Simulation summary

Experiment gives Co (Fm-3m) a bulk modulus of 182 GPa (300 K).
Task: estimate the PBEsol result for Co in No. 225.
Answer: K0 229 GPa

Q: What does optB88-vdW give for Sn3S2Se4 in No. 12 (biaxial ε∥ = +0.5%, (100) plane)?
A: The ΔE vs. the undeformed cell is 0.275 meV per atom and the mean in-plane stress (negative in compression) is 0.320 GPa.

Q: What does LDA give for CuSe in No. 225?
A: The electronic DOS in a window of about ±0.2 eV centered on the Fermi energy is 0.464 states/eV per atom, the mean Fermi velocity ⟨vF⟩ is 8.961 10⁵ m/s and the ΔE relative to P63/mmc is 5.57 meV per atom.

Q: What does SevenNet-l3i5 (machine-learned potential) give for Cu2InScO4 in No. 164?
A: The G_Hill is 37.79 GPa, the isotropic Young's modulus in the Voigt–Reuss–Hill (VRH) scheme is 103.1 GPa, the elastic modulus C11 is 162.9 GPa, the elastic modulus C12 is 71.81 GPa, the elastic modulus C13 is 99.63 GPa and the elastic modulus C33 is 353.6 GPa.

Q: What does PBEsol give for In2AlAs3 in No. 9 (biaxial ε∥ = +2%, (010) plane)?
A: The ΔE vs. the undeformed cell is 7.658 meV per atom and the mean in-plane stress (negative in compression) is 2.310 GPa.

Q: What does vdW-DF-cx give for YSc6InN8 in No. 65 (biaxial ε∥ = +4.5%, (001) plane)?
A: The ΔE vs. the undeformed cell is 60.79 meV per atom and the mean in-plane stress (negative in compression) is 17.02 GPa.

Task: estimate the PET-MAD-S 1.6 (machine-learned potential) result for HfZr3O8 in No. 121 (biaxial ε∥ = +0.75%, (001) plane).
Answer: atomic volume 11.4 Å³ per atom

Task: estimate the PBE result for CoGa3 in No. 136 (uniaxial strain ε = -0.5% along [001]) (remark: doubtful: the average over energy may be far from the value at the Fermi level itself, and can even change the other way).
Answer: electronic DOS in a window of about ±0.4 eV centered on the Fermi energy 0.385 states/eV per atom

As measured, unstrained SnS1.25Se0.75 (alloy, P-3m1) has an optical gap of 1.71 eV (300 K, piezoreflectance).
Task: estimate the HSE06@PBE result for Sn4S5Se3 in No. 8 ((001) plane strained biaxially by -2.4%, remaining dimensions unchanged).
Answer: calculated minimum direct energy gap 1.044 eV

Task: estimate the PBEsol result for HfZrTi2N4 in No. 65 ((001) plane strained biaxially by +4.5%, remaining dimensions unchanged).
Answer: electronic DOS in a window of about ±0.2 eV centered on the Fermi energy 0.484 states/eV per atom

In the lab, Mo (Im-3m) shows a volume of 15.59 Å³/atom (diffraction).
Task: estimate the PBEsol result for Mo.
Answer: atomic volume 15.3 Å³ per atom

Q: What does PBEsol+D3(BJ) give for LiH in No. 225 (uniaxial strain ε = -0.8% along [111])?
A: The ΔE vs. the undeformed cell is 0.175 meV per atom and the uniaxial stress (tension positive) is -0.894 GPa.

Q: What does PBEsol give for MgAs2O6 in No. 113?
A: The density is 5.031 g/cm3, the mean nearest-neighbour (NN) spacing is 1.799 Å, the lattice parameter a is 4.487 Å and the c-axis lattice parameter is 8.858 Å.

Q: What does LAK give for SnSiO4 in No. 3 (biaxial ε∥ = +2.4%, (100) plane)?
A: The ΔE vs. the undeformed cell is 2.223 meV per atom and the mean in-plane stress (negative in compression) is 1.427 GPa.

Q: What does PET-OMAD-S (machine-learned potential) give for GaAlO3 in R-3 (-1.2% uniaxial strain along [0001])?
A: The ΔE vs. the undeformed cell is 1.405 meV per atom and the uniaxial stress (tension positive) is -4.135 GPa.

Task: estimate the PBEsol result for LaRu3As2 in P6/mmm (-0.8% biaxial strain in the (0001) plane).
Answer: lattice parameter a 5.609 Å, c-axis lattice parameter 3.730 Å, density 9.672 g/cm3, mean nearest-neighbour (NN) spacing 2.598 Å, smallest first-neighbour distance of lanthanum 3.239 Å and longest La bond length in the first coordination shell 3.730 Å